Simulation summary

DFT-PBEsol predicts that Na₂Ga₂O₂SSe (space group Pm, monoclinic) (biaxially strained by -2% in the (001) plane) has an ε(0) of 7.3.
DFT-PBEsol predicts that InSc₂Al₂N₅ (space group Imm2, orthorhombic) has an ε(0) of 11.3.
DFT-PBEsol gives CsRb₅Au₄I₂ (space group C2, monoclinic) an ε(0) of 6.4.
DFT-r2SCAN gives Ba₄PCl₅ (space group Immm, orthorhombic) an ε(0) of 9.4.
DFT-r2SCAN gives Ca2NI (space group P63/mmc) (+1% biaxial strain in the (10-10) plane) an ε(0) of 14.1.
DFT-PBEsol gives Ba₂AlVO₆ (space group Fm-3m, cubic) an ε(0) of 52.6.
DFT-r2SCAN predicts that Sr₂Ga₂Si₂PN₅ (space group P1, triclinic) (using the Sr₂Al₂Si₂PN₅ cell parameters) has an ε(0) of 13.1.
DFT-PBEsol predicts that alpha-Bi₂O₃ (biaxially strained by +1.6% in the (001) plane) has an ε(0) of 34.3. Experiment gives unstrained Bi2O3 (P21/c) a static permittivity of 18.2 (298 K, at 2 MHz).
DFT-PBEsol gives MgInGaHfO₆ (space group R3, rhombohedral) an ε(0) of 15.3.
DFT-r2SCAN predicts that ScZn₂SbO₆ (space group R3, rhombohedral) (under uniaxial strain of +3.6% in the [0001] direction) has an ε(0) of 19.8.
DFT-PBEsol predicts that CdZn₅S₄Se₂ (space group P3m1, trigonal) (at a pressure of 2 GPa) has an ε(0) of 9.3.
DFT-r2SCAN gives Sr₂ScO₃Cl (space group P4/nmm, tetragonal) (under uniaxial strain of -1.5% in the [110] direction) an ε(0) of 22.8.
r2SCAN+D3(BJ) predicts that CaC4S4 (space group I41/amd) has an ε(0) of 8.2.
DFT-r2SCAN predicts that MgZn4SeTe4 (space group Imm2) has an ε(0) of 9.8.
DFT-PBEsol predicts that GaAl₆P₄As₃ (space group R3m, rhombohedral) (biaxially strained by -1% in the (11-20) plane) has an ε(0) of 11.2.
DFT-PBEsol gives Mg₂Cd₃ZnS₆ (space group C222, orthorhombic) an ε(0) of 8.5.
PBEsol+D3(BJ) gives double perovskite Ba₂CdWO₆ an ε(0) of 36.9.
r2SCAN+D3(BJ)-ATM gives AlN (space group Fm-3m) an ε(0) of 17.4. As measured, AlN (wurtzite, P63mc) has a static permittivity of 8.5 (300 K).
DFT-r2SCAN predicts that BeCdO₂ (space group Pmc2₁, orthorhombic) has an ε(0) of 11.2.
DFT-PBEsol predicts that BeCd₃Te₄ (space group Cm, monoclinic) (remark: doubtful) has an ε(0) of 11.4.
DFT-r2SCAN predicts that CsPbBr₃ (space group Cmcm, orthorhombic) has an ε(0) of 19.0. Experimentally, CsPbBr3 (Pnma) has a static permittivity of 20.5 (MHz dielectric measurement).
DFT-PBEsol gives MgCd₇S₈ (space group P3m1, trigonal) an ε(0) of 9.1.
DFT-PBEsol predicts that MgZn₄S₃Se₂ (space group R3m, rhombohedral) (+3.6% strain along the [1-100] axis, no transverse cell relaxation) has an ε(0) of 9.5.
DFT-r2SCAN predicts that BeZn3Te4 (space group R3m) (+4.5% shear strain between [1-100] and [0001]) has an ε(0) of 10.0.